DFT results

With r2SCAN, we obtain for HfNi6Si4 [P-6m2] a bulk modulus of 207 GPa. With derived from a search for surface states (r2SCAN+rVV10), we obtain for SrCa2Pb4S7 [I4/mmm] a share of the crystal's semilocal gap that the face keeps of 99 %. With r2SCAN, we obtain for Sc27GeN24 [P3m1] a formation energy of -2.04 eV per atom. With r2SCAN, we obtain for CaYZn4(031) surface [Imm2] a surface energy of 1.12 J/m². With r2SCAN, we obtain for In2TeS2 [R-3m] a formation energy of -0.55 eV per atom. Calculations on InGa5O8F2 [C2/m] with G0W0@r2SCAN yield a theoretical band gap by G0W0 of 4.43 eV. Calculations on SrIF [P4/nmm] with a hybrid's calculation of manganese's light (HSE06 ΔSCF on r2SCAN+U's structure, scaled to measurement) yield an energy of Mn²⁺'s emission of 2.02 eV. With HSE06, we obtain for Cu12Zn6Ge5TeSe24 [C2] a formation energy of -0.44 eV per atom. Calculations on Ce8Pt2ZrO20 [C2/m] with r2SCAN yield a theoretical least direct gap of 1.07 eV. Calculations on interstitial H (H_i) in FeCo5Si2 [P4/mmm] with r2SCAN yield a change of the cell's net moment with one H atom added of -0.39 μB. Calculations on Li7GaNb2O10 [P-1] with HSE06 yield a theoretical band gap of 5.35 eV. With r2SCAN, we obtain for La5Th3Ge6 [P1] a formation energy of -0.87 eV per atom.